Calculated properties

[r2SCAN meta-GGA] V4Ti2C5 (P2/m): volume per atom = 10.0 Å3/atom
[r2SCAN meta-GGA] Al5Ni4O (P-4m2): volume per atom = 11.9 Å3/atom
[r²SCAN+D4] HgN2O6 (Pa-3): volume per atom = 12.7 Å3/atom
[HSE06 hybrid DFT] BiSbF7 (P1): volume per atom = 17.9 Å3/atom
[r2SCAN meta-GGA] La4ON (P4/nmm): volume per atom = 24.6 Å3/atom
[r2SCAN meta-GGA] Ni5Ce (P6/mmm): volume per atom = 13.4 Å3/atom [experimental value: volume = 13.72 Å³/atom (diffraction)]
[DFT (PBEsol)] Ti35N36 (P3m1): volume per atom = 9.3 Å3/atom
[HSE06 hybrid DFT] La5Al3Ti3O18 (P-1): volume per atom = 11.6 Å3/atom
[r²SCANh] GaBe4Cd15S20 (P1): volume per atom = 22.5 Å3/atom
[HSE06+D3] InBi3S6 (R3m): volume per atom = 23.8 Å3/atom
[r²SCAN+rVV10] Pd3Pb3Bi4 (I422), no spin: volume per atom = 24.6 Å3/atom
[r²SCAN+rVV10] HfAgCsSe2S (Pnma): volume per atom = 26.6 Å3/atom